Calculated properties

orthorhombic hafnium zirconate (HfZrO4) (space group Pmmn), uniaxial [010] strain of +1% by GW (G0W0 from PBE) -> theoretical band gap 5.74 eV
triclinic Al1 Ga4 In2 Sc1 Se12 (space group P1) by PBEsol0 -> theoretical band gap 1.91 eV
hexagonal cadmium(II) telluride (space group P6_3mc), -0.8% (0001) biaxial strain by HSE06@PBE -> theoretical band gap 1.53 eV [experiment: CdTe (P63mc): band gap 1.47 eV (film, UV-Vis absorption)]
GeSi3 (space group P3m1) by GW (G0W0 from PBE) -> theoretical band gap 0.88 eV
TiSeTe, sheet by DFT-LDA (remark: doubtful: the gap is so narrow that the bands may be crossed or inverted) -> theoretical band gap 0.12 eV
trigonal S3 Se5 W4 (space group P3m1), +1% (0001) biaxial strain by DFT (PBE) -> theoretical band gap 0.68 eV
trigonal P1 Pb3 Sb1 (space group P3m1), under an applied pressure of 2 GPa by DFT (PBEsol) -> theoretical band gap 0.00 eV
zincblende gallium mononitride (space group F-43m), under an applied pressure of 1.5 GPa by GW (G0W0 from LDA) -> theoretical band gap 2.82 eV [experiment: GaN (zincblende, F-43m) at ambient pressure: band gap 3.3 eV (low temperature)]
hexagonal As1 I2 Rb1 Sr2 (space group P-6m2) by GW (G0W0 from PBE) -> theoretical band gap 1.58 eV
Sn3SiO8 (space group P2/m), at 5 GPa by HSE06@PBE -> theoretical band gap 3.57 eV
monoclinic Ge1 O4 Si1 (space group C2), +1.6% (001) biaxial strain by DFT-LDA -> theoretical band gap 4.34 eV
tetragonal Ga2 S2 Te1 (space group I4_1md) by HSE06@PBE -> theoretical band gap 2.86 eV